DFT results

SrPbPI (space group Pmm2, no. 25)
functional: DFT-HSE06
calculated VBM–CBM gap: 0.64 eV

WMoSSe3 (space group P3m1)
functional: PBE+D3(BJ)
a: 3.246 angstrom
cell parameter along the c axis: 25.20 angstrom
ρ: 7.924 g/cm3
average nearest-neighbor distance: 2.490 angstrom
minimum distance from S to its nearest neighbors: 2.413 angstrom
maximum first-shell bond length around sulfur: 2.419 angstrom

Li6CoBi2 (space group P-62m, no. 189)
functional: PET-OMat-S (machine-learned potential)
Hill shear modulus: 13.96 GPa
isotropic Young's modulus in the Voigt–Reuss–Hill (VRH) scheme: 35.25 GPa
second-order elastic constant C11: 53.09 GPa
second-order elastic constant C12: 23.07 GPa
second-order elastic constant C13: -0.57 GPa
second-order elastic constant C33: 72.60 GPa

Pt2SSe3, 2D form, same cell size and shape as Ge2SSe3
functional: HSE03
remark: doubtful
valence band maximum below the vacuum level: 5.70 eV

Li2OsFeN6 (space group R-3)
functional: DFT-PBE
calculated VBM–CBM gap: 0.00 eV

ThCN (space group C2/m)
functional: MACE-MPA-0 (machine-learned potential)
remark: doubtful
formation energy from the elements: -1.04 eV atom⁻¹

wurtzite GaP (space group P63mc), +1.6% uniaxial strain along [11-20]
functional: DFT-PBEsol
remark: without LO-TO splitting
ω_max(Γ): 364 cm⁻¹
observed: unstrained GaP (zincblende, F-43m): highest zone-centre phonon = 365 cm⁻¹ (quoted experimental phonon frequency)

SnSi3Ge4 (space group P-4m2, no. 115), under uniaxial strain of -1.6% in the [001] direction
functional: GFN1-xTB (tight binding)
energy difference ΔE with respect to the unstrained lattice: 1.209 meV atom⁻¹
uniaxial stress (tension positive): -0.979 GPa

Al2AsBi (space group P3m1, no. 156), same cell size and shape as Al2AsSb
functional: DFT-r2SCAN
Hill shear modulus: 32.92 GPa
isotropic Young's modulus in the Voigt–Reuss–Hill (VRH) scheme: 85.04 GPa
second-order elastic constant C11: 116.6 GPa
second-order elastic constant C12: 48.63 GPa
second-order elastic constant C13: 35.44 GPa

Hg2Cd4Se5Te (space group P3m1, no. 156)
functional: SevenNet-l3i5 (machine-learned potential)
mean atomic volume: 31.3 A^3/atom

MnAuNiIn (space group F-43m), +1.12% shear strain between [110] and [001]
functional: MACE-MPA-0 (machine-learned potential)
energy difference ΔE with respect to the unstrained lattice: 0.282 meV atom⁻¹
shear stress σ_s: 0.499 GPa

HfRh3 (space group Pm-3m, no. 221), -3.6% equibiaxial strain in (001)
functional: rev-vdW-DF2
remark: without LO-TO splitting
ω_max(Γ): 230 cm⁻¹